r2SCAN meta-GGA run on A15 V3Pd, W-on-Pd substitution (W_Pd), on 1 of 8 sublattice sites finished: lattice parameter a = 4.787 Å, average distance from the dopant site to its 12 nearest neighbors = 2.666 Å, relative change in volume per atom = 0.413 %
r2SCAN meta-GGA run on orthorhombic Fe11Co2Pt2Ni (Pmm2, orthorhombic), W-on-Fe substitution (W_Fe) (site 5 of 7), on 1 of 22 sublattice sites finished: lattice parameter a = 4.139 Å, lattice parameter b = 5.806 Å, c-axis length = 8.276 Å, average distance from the dopant site to its 14 nearest neighbors = 2.717 Å, relative change in volume per atom = 0.993 %
r2SCAN meta-GGA run on filled skutterudite YRu4P12 finished: lattice parameter a = 8.052 Å [expt.: a = 8.03 Å]
r2SCAN meta-GGA run on tetragonal AgCuHgGeTe4 (I-4, tetragonal), In-on-Ge substitution (In_Ge), on 1 of 4 sublattice sites finished: lattice parameter a = 6.312 Å, c-axis length = 12.34 Å, average distance from the dopant site to its 4 nearest neighbors = 2.792 Å, relative change in volume per atom = 1.019 %
r²SCAN+rVV10 run on WSnS2Te2 (Cm) finished: lattice parameter a = 13.15 Å, lattice parameter b = 3.428 Å, c-axis length = 6.854 Å
r2SCAN meta-GGA run on trigonal Ga4Al2N5As (P3m1, trigonal), O-on-N substitution (O_N) (site 5 of 5), on 1 of 15 sublattice sites finished: lattice parameter a = 3.288 Å, c-axis length = 16.47 Å, average distance from the dopant site to its 4 nearest neighbors = 2.055 Å, relative change in volume per atom = 1.123 %
r2SCAN meta-GGA run on monoclinic La2Ti2SiO9 (C2/m, monoclinic), Mn-on-Ti substitution (Mn_Ti) (site 1 of 2), on 1 of 4 sublattice sites finished: lattice parameter a = 16.95 Å, lattice parameter b = 5.680 Å, c-axis length = 7.677 Å, average distance from the dopant site to its 6 nearest neighbors = 1.888 Å, relative change in volume per atom = -1.241 %
r2SCAN meta-GGA run on monoclinic V6C5 (C2/m, monoclinic) finished: lattice parameter a = 5.089 Å, lattice parameter b = 8.781 Å, c-axis length = 5.066 Å
r2SCAN meta-GGA run on tetragonal Mn4CoAl5 (P4/mmm, tetragonal) finished: lattice parameter a = 2.754 Å, c-axis length = 17.13 Å, ρ = 5.286 g/cm^3, avg. NN distance r_NN = 2.574 Å, smallest interatomic separation = 2.430 Å
r2SCAN meta-GGA run on β-WP2, Ag-on-W substitution (Ag_W), dopant: Ag, 12.5% finished: lattice parameter a = 3.201 Å, lattice parameter b = 11.29 Å, c-axis length = 5.031 Å, average distance from the dopant site to its 7 nearest neighbors = 2.624 Å, relative change in volume per atom = 2.476 %
r2SCAN meta-GGA run on orthorhombic Al7As4Sb3 (Imm2, orthorhombic) finished: lattice parameter a = 4.167 Å, lattice parameter b = 29.18 Å, c-axis length = 5.881 Å
r2SCAN meta-GGA run on inverse spinel NiFe2O4 (Imma), Cr substituting for Ni, 1 in 4 finished: lattice parameter a = 5.953 Å, lattice parameter b = 5.929 Å, c-axis length = 8.363 Å, average distance from the dopant site to its 6 nearest neighbors = 1.999 Å, relative change in volume per atom = 0.043 %